| Formula | Symmetry | System | Theory | Remark | Result | experimental value |
|---|---|---|---|---|---|---|
| tetragonal V$_{5}$MoMn$_{4}$(101) surface | #123 | 5.6 Å film | DFT (r2SCAN) | - | vacuum work function 4.0 eV | - |
| orthorhombic Ti$_{2}$Pd$_{3}$ | #63 | - | DFT-PBEsol | - | atomic volume 15 Å³ per atom | volume = 15.33 Å³/atom (diffraction) |
| CsBiSe2 | R-3m | Pb substituting for Bi, 1 in 7 | mBJ | - | total magnetization of the cell 1 μB; largest local spin magnetic moment μ$_{spin}$ 0.102 μB | - |
| UB2O6 | C2/c | - | r2SCAN+D3(BJ) | - | length of lattice vector a 12.54 angstrom; lattice parameter b 4.177 angstrom; c 10.29 angstrom; crystal density 5.196 g/cc; ⟨d$_{NN}$⟩ 1.487 angstrom; cell angle beta (conventional cell) 122.5 degrees | a = 12.504, b = 4.183, c = 10.453 Å (diffraction structure determination, on the paper's own axes), density = 5.1 g/cm³ (calculated from X-ray cell, X-ray diffraction) |
| RuRhGa2 | P4/mmm | Ag substituting for Rh, 1 in 8 | DFT-PBEsol | - | ΔE$_{sub}$ 1.4 eV | - |
| tetragonal Y$_{2}$Au$_{2}$Pb(100) surface | #136 | 15.9 Å film | DFT (r2SCAN) | - | ⟨d$_{NN}$⟩ 2.951 angstrom; slab thickness d between the centres of the outermost atoms 14.32 angstrom; minimum interatomic distance 2.856 angstrom | - |
| orthorhombic Co$_{5}$Cu$_{2}$(100) surface | #71 | 3.7 Å film | DFT (r2SCAN) | - | ⟨d$_{NN}$⟩ 2.346 angstrom; slab thickness d between the centres of the outermost atoms 2.471 angstrom; minimum interatomic distance 2.216 angstrom | - |
| monoclinic Ba$_{4}$Sr$_{2}$Ca$_{3}$(100) surface | #12 | 9.4 Å film | hybrid DFT (HSE06) | doubtful: it includes the strain energy of another functional's geometry | surface formation energy 0.4 J m⁻² | - |